Simulation summary

Pd₂AuTe₆ in P-31m, trigonal, +1.2% biaxial strain in the (0001) plane; HSE06; calculated bandgap 0.00 eV
La₂TbAg in Imm2, orthorhombic; HSE06 (remark: not the ground state); calculated bandgap 0.00 eV
Pb₄GeS₅ in I4, tetragonal, -0.8% biaxial strain in the (001) plane; HSE06; calculated bandgap 1.03 eV
RuPt₅ in C2/m, monoclinic, at 16 GPa; PBEsol+DMFT; calculated bandgap 0.00 eV
CaY2Au2AgIn3 in Imm2; LDA; calculated bandgap 0.00 eV
Ca₂BiTaO₆ in C2/m, monoclinic; PBE0@PBE; calculated bandgap 4.24 eV
NbPt4S6Se4 in P3m1, +2.4% uniaxial strain along [11-20]; GFN1-xTB (tight binding); calculated bandgap 0.00 eV
silicon carbide in P3m1, trigonal; GW (G0W0 from r2SCAN); calculated bandgap 2.81 eV; vs expt.: SiC (6H, P63mc): band gap = 3.03 eV (300 K)
MoAsP in Pca2₁, orthorhombic, -1% biaxial strain in the (001) plane; HSE06; calculated bandgap 0.00 eV
In₂Se₃S₂ in Cm, monoclinic; mBEEF; calculated bandgap 1.13 eV
hexagonal beta-CuCNS; HSE06; calculated bandgap 3.19 eV; vs expt.: band gap = 3.6 eV
Hf₂MnSe₃S₃ in Cm, monoclinic; HISS; calculated bandgap 0.17 eV
Nb₅Cr₃ in P4/mmm, tetragonal; PBEsol; calculated bandgap 0.00 eV
Cs₂LiMnI₆ in P-3m1, trigonal; HSEsol; calculated bandgap 0.00 eV
BaSrCuP₂ in Cmc2₁, orthorhombic, +2% biaxial strain in the (001) plane, other dimensions held; r2SCAN; calculated bandgap 0.00 eV
K₄Li₂AlGaP₄ in I222, orthorhombic; HSE06; calculated bandgap 2.46 eV
carbon diselenide in Cmce, orthorhombic, at 1.5 GPa; PBEsol+SOC; calculated bandgap 1.40 eV
NiPtBi₃ in P2₁/m, monoclinic, at 2 GPa; HISS+SOC; calculated bandgap 0.00 eV
ZrMo2Se8 in P-3m1; HSEsol; calculated bandgap 0.56 eV
BaLaFeNbO₆ in I-4, tetragonal; PBEsol+DMFT; calculated bandgap 1.56 eV
GaSc2N3 in Cmcm, -1.5% biaxial strain in the (100) plane; r2SCAN; calculated bandgap 1.50 eV
Ba₂SrSn₃O₉ in C2/m, monoclinic, on the lattice of Ba2SrTi3O9; PBE0; calculated bandgap 5.08 eV
SnZnSSe in P3m1, trigonal, +3% biaxial strain in the (0001) plane, other dimensions held; DD-RSH-CAM; calculated bandgap 1.47 eV
TiV₄Cr in F-43m, cubic; r2SCAN; calculated bandgap 0.00 eV